DFT (PBEsol) gives BaSnO3 (P21/m) a V/N of 20.8 Å3/atom. In experiments on BaSnO3 (Pm-3m), the volume is 13.87 Å³/atom (diffraction).

HSE06 hybrid DFT gives La2 Na1 O6 Ta1 (P2₁/c, monoclinic) (-1% biaxial strain in the (001) plane) a V/N of 13.8 Å3/atom.

HSE06 hybrid DFT predicts that Al4 Ni1 (I4/m, tetragonal) (-2.4% biaxial strain in the (001) plane) has a V/N of 14.0 Å3/atom.

DFT (PBEsol) predicts that AgBiS (P1) (at 8 GPa) has a V/N of 20.0 Å3/atom.